8H-SiC (P63mc) by DD-r2SCANH => theoretical largest gap near EF 2.982 eV, theoretical E_LUMO − E_HOMO 2.982 eV; vs experiment: band gap = 2.8 eV (8-layer polytype, optical)
Ba4CaF10 (I4/m), neutral F vacancy (7-fold site), 30-atom cell by HSE06 => theoretical largest gap near EF 6.648 eV, theoretical E_LUMO − E_HOMO 1.019 eV, net μ_spin per cell 1 Bohr magnetons, largest single-site spin moment (m_max) 0.039 Bohr magnetons
CsGaS3 (P2_1/c) by DD-PBE0 => theoretical largest gap near EF 4.597 eV, theoretical E_LUMO − E_HOMO 4.597 eV; vs experiment: band gap = 2.78 eV (powder, optical absorption edge)
Li2PbF6 (R3) by MS1 => theoretical largest gap near EF 4.546 eV, theoretical E_LUMO − E_HOMO 3.929 eV
AgH2SO5 (P-1), neutral V_Ag (site 2 of 2), 36-atom host supercell by LDA (remark: doubtful: the cells may be in different spin or electronic states, so their differences needn't come from the stated change) => theoretical largest gap near EF 3.671 eV
ZrMo2O8 (C2/m), Sc_Zr, site fraction 1/4 by r2SCAN+rVV10 (remark: doubtful: the cells may differ in a second way, such as a distortion that only some of them made, so their differences needn't come from the stated change) => theoretical largest gap near EF 3.569 eV, theoretical E_LUMO − E_HOMO 0.000 eV
SrTe2 (Pnma), Se_Te (8-fold site), 6.25% Se doping by GW (G₀W₀@r2SCAN) => theoretical largest gap near EF 1.056 eV, theoretical E_LUMO − E_HOMO 1.056 eV
BaSF (C2/m), La substituting for Ba, 1 in 8 by HSE06 => theoretical largest gap near EF 1.821 eV, theoretical E_LUMO − E_HOMO 1.821 eV, net μ_spin per cell 1 Bohr magnetons, largest single-site spin moment (m_max) 0.423 Bohr magnetons; vs experiment: undoped BaSF (C2/m): band gap = 2.7 eV (optical reflectance)
Ba3Ti2PbO9 (Amm2), neutral Ba vacancy (site 1 of 2), 30-atom cell by DD-RSH-CAM (remark: doubtful: the moment doesn't fit the electron count, so bands are partly filled on this k-mesh) => theoretical largest gap near EF 0.828 eV, theoretical E_LUMO − E_HOMO 0.000 eV, net μ_spin per cell 1.5 Bohr magnetons, largest single-site spin moment (m_max) 0.631 Bohr magnetons
InGaZnO4 (R3m), Sb_In, site fraction 1/4 by HSE06 => theoretical largest gap near EF 1.656 eV, theoretical E_LUMO − E_HOMO 1.656 eV; vs experiment: undoped InGaZnO4 (R-3m): band gap = 3.27 eV (powder, optical gap)
KAuCl4 (P2_1/c), Mg_Au (site 1 of 2), site fraction 1/4 by DSH (remark: doubtful) => theoretical largest gap near EF 4.075 eV
MgCd3Hg2Te6 (P1) by HSE06 => theoretical largest gap near EF 0.964 eV, theoretical E_LUMO − E_HOMO 0.964 eV
Ba3HfTi2O9 (P-3m1), V substituting for Ti, 1 in 4 by r2SCAN-L (remark: doubtful: the cell's symmetry or starting geometry may have kept it from a lower structure) => theoretical largest gap near EF 1.473 eV, theoretical E_LUMO − E_HOMO 0.000 eV
Sc3Ga3Al2N8 (C2/m) by TASK => theoretical largest gap near EF 2.705 eV, theoretical E_LUMO − E_HOMO 2.705 eV
Rb2Sr4Bi2O9F (Pmmm), intermediate pair configuration by TPSSh => theoretical largest gap near EF 1.281 eV
cubic Cs2KRhF6 (Fm-3m), Rb-for-K substitution, site fraction 1/4 by DD-PBE0 => theoretical largest gap near EF 7.614 eV, theoretical E_LUMO − E_HOMO 7.614 eV
NiO2, S_O in a sheet, site fraction 1/24 by HSE06 => theoretical largest gap near EF 2.793 eV, theoretical E_LUMO − E_HOMO 2.793 eV
wolframite-type InVO4 (P2/c), Ni substituting for V, 1 in 4 by HSE06 => theoretical largest gap near EF 1.337 eV, theoretical E_LUMO − E_HOMO 0.510 eV, net μ_spin per cell 1 Bohr magnetons, largest single-site spin moment (m_max) 0.385 Bohr magnetons
PbMn2Br6, I_Br (next to 3 Mn) in a sheet, site fraction 1/18 by HSE06 => theoretical largest gap near EF 4.154 eV, theoretical E_LUMO − E_HOMO 4.154 eV, net μ_spin per cell 30 Bohr magnetons, largest single-site spin moment (m_max) 4.579 Bohr magnetons
cinnabar-phase CdTe, Pb_Cd, site fraction 1/12 by PBEsol => theoretical largest gap near EF 0.499 eV, theoretical E_LUMO − E_HOMO 0.499 eV; vs experiment: undoped CdTe (zincblende, F-43m): band gap = 1.4 eV
ZrSe2Br2 (C2/m) by HISS => theoretical largest gap near EF 2.357 eV, theoretical E_LUMO − E_HOMO 2.357 eV
PbP2O6 (P2_1/c), neutral V_P (site 1 of 4), 72-atom host supercell by TM (remark: doubtful) => theoretical largest gap near EF 1.976 eV
PbTiO3 (P2_1/m) by TPSSh => theoretical largest gap near EF 3.888 eV, theoretical E_LUMO − E_HOMO 3.888 eV
ordered Mg0.625Zn0.375O (P2/m), Ca_Mg (site 2 of 3), site fraction 1/10 by HSE06 => theoretical largest gap near EF 4.606 eV, theoretical E_LUMO − E_HOMO 4.606 eV